compound	symmetry	system	method	volume per atom [Å3/atom]	measured
columbite titanium(IV) oxide	-	under uniaxial strain of +1% in the [001] direction	vdW-DF-C09	10	unstrained TiO2 (P42/mnm): volume 10.40 Å³/atom (diffraction)
W2MoSi6	C222	-1.6% biaxial strain in the (100) plane	PBEsol	13	-
calcium wolframate (CaWO₄)	I4₁/a	-	PET-OMat-S (machine-learned potential)	14	volume 13.02 Å³/atom (298 K, diffraction)
Y2HfGeO7	Cm	at 10 GPa	PET-MAD-S 1.6 (machine-learned potential)	12	-